Relaxed structures from a DFT study of P on Zn's site in ZnSe (F-43m)

They can include metastable forms, forms that only their symmetry keeps from distorting, and reference structures, such as a clean host or a free molecule. Many lattices were held, and may come from another functional.

A supercell with the defect (1 P, 32 Se and 31 Zn atoms, charge +1), relaxed in r2SCAN:
64
Lattice="0 11.3337 0 -11.3337 0 0 0 0 11.3337" pbc="T T T"
Zn -2.871 2.867 0.035
Zn -5.668 5.665 0.001
Zn 0 5.664 0
Zn -8.464 8.461 0.036
Zn -5.667 11.331 0
P -0.001 11.331 -0.001
Se -4.258 1.414 1.418
Se -7.081 4.25 1.421
Se -1.417 4.255 1.418
Se -9.917 7.073 1.418
Se -4.253 7.078 1.422
Se -7.076 9.914 1.418
Se -9.876 1.455 1.459
Se -1.46 9.871 1.462
Zn -5.667 2.837 2.84
Zn -8.495 5.663 2.84
Zn -2.839 5.664 2.84
Zn -5.666 8.492 2.84
Zn -2.87 0.033 2.871
Zn -0.036 2.867 2.871
Zn -11.298 8.461 2.871
Zn -8.463 11.296 2.871
Se -7.081 1.419 4.254
Se -1.418 1.414 4.259
Se -4.251 4.248 4.251
Se -9.913 4.25 4.254
Se -7.083 7.08 4.251
Se -1.422 7.078 4.254
Se -9.917 9.914 4.259
Se -4.254 9.91 4.254
Zn -8.495 2.837 5.667
Zn -2.84 2.837 5.668
Zn -5.667 5.665 5.667
Zn 0 5.665 5.667
Zn -8.495 8.492 5.668
Zn -2.839 8.492 5.667
Zn -5.667 11.332 5.667
Zn 0 11.331 5.667
Se -9.917 1.414 7.076
Se -4.255 1.419 7.08
Se -7.083 4.248 7.083
Se -1.422 4.252 7.08
Se -9.913 7.077 7.081
Se -4.251 7.08 7.084
Se -7.08 9.909 7.08
Se -1.417 9.914 7.076
Zn -8.463 0.033 8.463
Zn -5.667 2.837 8.495
Zn -11.299 2.868 8.463
Zn -8.495 5.664 8.495
Zn -2.84 5.664 8.495
Zn -5.667 8.492 8.495
Zn -0.035 8.461 8.464
Zn -2.87 11.297 8.463
Se -7.076 1.414 9.917
Se -1.462 1.46 9.872
Se -9.917 4.255 9.917
Se -4.254 4.251 9.913
Se -7.081 7.078 9.913
Se -1.417 7.073 9.917
Se -9.873 9.871 9.874
Se -4.257 9.914 9.917
Zn -8.465 2.866 11.298
Zn -2.87 8.461 11.299

A supercell with the defect (1 P, 108 Se and 107 Zn atoms, charge +1), relaxed in r2SCAN:
216
Lattice="0 17.0006 0 -17.0006 0 0 0 0 17.0006" pbc="T T T"
Zn -11.315 0 0
Zn -5.686 0 0
P 0 0 0
Zn -8.5 2.838 0
Zn -2.875 2.875 0.037
Zn -5.674 5.674 0.002
Zn 0 5.686 0
Zn -14.163 8.5 0
Zn -8.5 8.5 0
Zn -2.838 8.5 0
Zn -11.326 11.326 0.002
Zn 0 11.315 0
Zn -14.126 14.125 0.037
Zn -8.5 14.162 0
Se -9.913 1.418 1.418
Se -4.262 1.417 1.417
Se -12.745 4.256 1.422
Se -7.085 4.252 1.416
Se -1.417 4.262 1.417
Se -15.582 7.087 1.418
Se -9.915 7.085 1.418
Se -4.252 7.085 1.416
Se -12.748 9.916 1.416
Se -7.085 9.916 1.418
Se -1.418 9.914 1.418
Se -15.583 12.739 1.417
Se -9.915 12.748 1.416
Se -4.256 12.745 1.422
Se -12.739 15.584 1.417
Se -7.087 15.583 1.418
Se -15.539 1.462 1.461
Se -1.461 15.539 1.461
Zn -8.5 0 2.838
Zn -11.324 2.835 2.836
Zn -5.68 2.843 2.843
Zn -14.165 5.677 2.836
Zn -8.501 5.671 2.836
Zn -2.843 5.679 2.843
Zn -11.33 8.5 2.836
Zn -5.671 8.5 2.836
Zn 0 8.5 2.838
Zn -14.157 11.321 2.843
Zn -8.5 11.33 2.836
Zn -2.836 11.323 2.836
Zn -11.321 14.157 2.843
Zn -5.677 14.165 2.836
Zn -2.875 0.037 2.875
Zn -0.037 2.875 2.875
Zn -16.964 14.125 2.875
Zn -14.126 16.964 2.875
Se -12.745 1.423 4.256
Se -7.085 1.417 4.252
Se -1.417 1.417 4.262
Se -15.578 4.256 4.256
Se -9.915 4.252 4.251
Se -4.251 4.251 4.251
Se -12.749 7.085 4.251
Se -7.084 7.084 4.251
Se -1.416 7.085 4.252
Se -15.584 9.916 4.252
Se -9.916 9.917 4.251
Se -4.251 9.916 4.251
Se -12.749 12.75 4.251
Se -7.085 12.749 4.251
Se -1.422 12.745 4.256
Se -15.583 15.584 4.262
Se -9.915 15.584 4.252
Se -4.256 15.578 4.256
Zn -5.674 0.002 5.674
Zn 0 0 5.686
Zn -14.165 2.835 5.677
Zn -8.501 2.835 5.671
Zn -2.843 2.843 5.68
Zn -11.332 5.668 5.668
Zn -5.67 5.67 5.67
Zn -0.002 5.674 5.674
Zn -14.165 8.5 5.671
Zn -8.5 8.5 5.669
Zn -2.836 8.5 5.671
Zn -16.999 11.326 5.674
Zn -11.331 11.331 5.67
Zn -5.668 11.332 5.668
Zn -14.157 14.157 5.68
Zn -8.5 14.165 5.671
Zn -2.836 14.165 5.677
Zn -11.326 16.998 5.674
Se -15.582 1.418 7.087
Se -9.915 1.418 7.085
Se -4.252 1.417 7.085
Se -12.749 4.252 7.085
Se -7.084 4.251 7.084
Se -1.416 4.252 7.085
Se -15.583 7.085 7.085
Se -9.917 7.084 7.083
Se -4.251 7.084 7.084
Se -12.749 9.917 7.084
Se -7.083 9.917 7.083
Se -1.418 9.916 7.085
Se -15.584 12.748 7.085
Se -9.916 12.749 7.084
Se -4.251 12.749 7.085
Se -12.748 15.584 7.085
Se -7.085 15.583 7.085
Se -1.418 15.583 7.087
Zn -14.163 0 8.5
Zn -8.5 0 8.5
Zn -2.838 0 8.5
Zn -11.33 2.835 8.5
Zn -5.671 2.835 8.501
Zn 0 2.838 8.5
Zn -14.165 5.671 8.5
Zn -8.5 5.669 8.5
Zn -2.836 5.671 8.501
Zn -11.331 8.5 8.5
Zn -5.669 8.5 8.5
Zn 0 8.5 8.5
Zn -14.165 11.33 8.501
Zn -8.5 11.331 8.5
Zn -2.836 11.33 8.5
Zn -11.33 14.165 8.501
Zn -5.671 14.165 8.5
Zn 0 14.162 8.5
Se -12.748 1.417 9.915
Se -7.085 1.418 9.915
Se -1.418 1.418 9.913
Se -15.584 4.252 9.915
Se -9.916 4.251 9.916
Se -4.251 4.252 9.915
Se -12.749 7.084 9.916
Se -7.083 7.084 9.917
Se -1.418 7.085 9.915
Se -15.583 9.916 9.915
Se -9.917 9.917 9.917
Se -4.251 9.917 9.916
Se -12.749 12.749 9.915
Se -7.084 12.749 9.916
Se -1.416 12.748 9.915
Se -15.582 15.583 9.913
Se -9.915 15.583 9.915
Se -4.252 15.584 9.915
Zn -11.326 0.002 11.326
Zn 0 0 11.315
Zn -14.157 2.843 11.321
Zn -8.5 2.835 11.33
Zn -2.836 2.835 11.324
Zn -16.999 5.674 11.326
Zn -11.331 5.67 11.331
Zn -5.668 5.668 11.332
Zn -14.165 8.5 11.33
Zn -8.5 8.5 11.331
Zn -2.836 8.5 11.33
Zn -11.332 11.332 11.332
Zn -5.67 11.331 11.331
Zn -0.002 11.326 11.326
Zn -14.165 14.165 11.324
Zn -8.501 14.165 11.33
Zn -2.843 14.157 11.321
Zn -5.674 16.998 11.326
Se -15.583 1.417 12.739
Se -9.915 1.417 12.748
Se -4.256 1.423 12.745
Se -12.749 4.251 12.749
Se -7.085 4.252 12.749
Se -1.422 4.256 12.745
Se -15.584 7.085 12.748
Se -9.916 7.084 12.749
Se -4.251 7.085 12.749
Se -12.749 9.916 12.749
Se -7.084 9.917 12.749
Se -1.416 9.916 12.748
Se -15.578 12.745 12.745
Se -9.915 12.749 12.749
Se -4.251 12.75 12.749
Se -12.745 15.578 12.745
Se -7.085 15.584 12.748
Se -1.417 15.584 12.739
Zn -14.126 0.037 14.126
Zn -16.964 2.875 14.126
Zn -0.037 14.125 14.126
Zn -2.875 16.964 14.126
Zn -8.5 0 14.163
Zn -11.321 2.843 14.158
Zn -5.677 2.835 14.165
Zn -14.157 5.679 14.158
Zn -8.5 5.671 14.165
Zn -2.836 5.677 14.165
Zn -11.33 8.5 14.165
Zn -5.671 8.5 14.165
Zn 0 8.5 14.163
Zn -14.165 11.323 14.165
Zn -8.501 11.33 14.165
Zn -2.843 11.321 14.158
Zn -11.324 14.165 14.165
Zn -5.68 14.157 14.158
Se -1.461 1.462 15.539
Se -15.539 15.539 15.539
Se -12.739 1.417 15.583
Se -7.087 1.418 15.582
Se -15.583 4.262 15.583
Se -9.915 4.252 15.584
Se -4.256 4.256 15.578
Se -12.748 7.085 15.584
Se -7.085 7.085 15.583
Se -1.418 7.087 15.582
Se -15.582 9.914 15.582
Se -9.915 9.916 15.583
Se -4.252 9.916 15.584
Se -12.745 12.745 15.578
Se -7.085 12.748 15.584
Se -1.417 12.739 15.583
Se -9.913 15.583 15.582
Se -4.262 15.584 15.583
Zn -14.126 2.875 16.964
Zn -11.326 5.674 16.999
Zn -5.674 11.326 16.999
Zn -2.875 14.125 16.964

A supercell with the defect (1 P, 32 Se and 31 Zn atoms, charge +1), relaxed in HSE06 with r2SCAN's correction to the forces for the k-mesh:
64
Lattice="0 11.401 0 -11.401 0 0 0 0 11.401" pbc="T T T"
Zn -2.886 2.884 0.037
Zn -5.702 5.699 0.001
Zn -0.001 5.699 0.001
Zn -8.518 8.515 0.037
Zn -5.702 11.4 0.001
P -0.001 11.4 0.001
Se -4.282 1.426 1.424
Se -7.123 4.278 1.427
Se -1.424 4.284 1.424
Se -9.975 7.119 1.424
Se -4.276 7.126 1.427
Se -7.117 9.977 1.424
Se -9.948 1.453 1.451
Se -1.451 9.95 1.451
Zn -2.886 0.035 2.886
Zn -5.703 2.855 2.857
Zn -0.037 2.884 2.886
Zn -8.546 5.698 2.857
Zn -2.857 5.701 2.857
Zn -11.366 8.515 2.886
Zn -5.701 8.544 2.857
Zn -8.518 11.364 2.886
Se -7.123 1.43 4.276
Se -1.424 1.426 4.282
Se -9.971 4.278 4.276
Se -4.275 4.277 4.275
Se -7.124 7.126 4.275
Se -1.427 7.126 4.276
Se -9.975 9.977 4.282
Se -4.276 9.974 4.276
Zn -8.546 2.855 5.701
Zn -2.857 2.855 5.703
Zn -5.702 5.699 5.702
Zn -0.001 5.699 5.702
Zn -8.546 8.544 5.703
Zn -2.857 8.544 5.701
Zn -5.702 11.4 5.702
Zn -0.001 11.4 5.702
Se -9.975 1.426 7.117
Se -4.276 1.43 7.123
Se -7.124 4.277 7.124
Se -1.427 4.278 7.123
Se -9.971 7.126 7.123
Se -4.275 7.126 7.124
Se -7.123 9.974 7.123
Se -1.424 9.977 7.117
Zn -8.518 0.035 8.518
Zn -11.366 2.884 8.518
Zn -5.701 2.855 8.546
Zn -8.546 5.701 8.546
Zn -2.857 5.698 8.546
Zn -5.703 8.544 8.546
Zn -0.037 8.515 8.518
Zn -2.886 11.364 8.518
Se -1.451 1.453 9.948
Se -9.948 9.95 9.948
Se -7.117 1.426 9.975
Se -9.975 4.284 9.975
Se -4.276 4.278 9.971
Se -7.123 7.126 9.971
Se -1.424 7.119 9.975
Se -4.282 9.977 9.975
Zn -8.518 2.884 11.366
Zn -2.886 8.515 11.366

A supercell with the defect (1 P, 32 Se and 31 Zn atoms, charge +1), relaxed in PBEsol with r2SCAN's correction to the forces for the k-mesh:
64
Lattice="0 11.2805 0 -11.2805 0 0 0 0 11.2805" pbc="T T T"
Zn -2.856 2.853 0.035
Zn -5.642 5.639 0.001
Zn -0.001 5.639 0.001
Zn -8.428 8.425 0.035
Zn -5.642 11.279 0.001
P -0.001 11.279 0.001
Se -4.237 1.412 1.409
Se -7.046 4.235 1.414
Se -1.409 4.24 1.409
Se -9.869 7.043 1.409
Se -4.232 7.049 1.414
Se -7.041 9.872 1.409
Se -9.826 1.455 1.452
Se -1.452 9.829 1.452
Zn -5.642 2.825 2.827
Zn -8.456 5.639 2.827
Zn -2.827 5.639 2.827
Zn -5.642 8.453 2.827
Zn -2.856 0.032 2.856
Zn -0.035 2.853 2.856
Zn -11.248 8.425 2.856
Zn -8.428 11.246 2.856
Se -7.046 1.416 4.232
Se -1.409 1.412 4.237
Se -9.864 4.235 4.232
Se -4.23 4.233 4.23
Se -1.414 7.049 4.232
Se -7.048 7.051 4.23
Se -9.869 9.872 4.237
Se -4.232 9.867 4.232
Zn -8.456 2.825 5.642
Zn -2.827 2.825 5.642
Zn -5.642 5.639 5.642
Zn -0.001 5.639 5.642
Zn -8.456 8.453 5.642
Zn -2.827 8.453 5.642
Zn -5.642 11.279 5.642
Zn -0.001 11.279 5.642
Se -9.869 1.412 7.041
Se -4.232 1.416 7.046
Se -7.048 4.233 7.048
Se -1.414 4.235 7.046
Se -9.864 7.049 7.046
Se -4.23 7.051 7.048
Se -7.046 9.867 7.046
Se -1.409 9.872 7.041
Zn -8.428 0.032 8.428
Zn -11.248 2.853 8.428
Zn -0.035 8.425 8.428
Zn -2.856 11.246 8.428
Zn -5.642 2.825 8.456
Zn -8.456 5.639 8.456
Zn -2.827 5.639 8.456
Zn -5.642 8.453 8.456
Se -1.452 1.455 9.826
Se -9.826 9.829 9.826
Se -7.041 1.412 9.869
Se -9.869 4.24 9.869
Se -4.232 4.235 9.864
Se -7.046 7.049 9.864
Se -1.409 7.043 9.869
Se -4.237 9.872 9.869
Zn -8.428 2.853 11.248
Zn -2.856 8.425 11.248
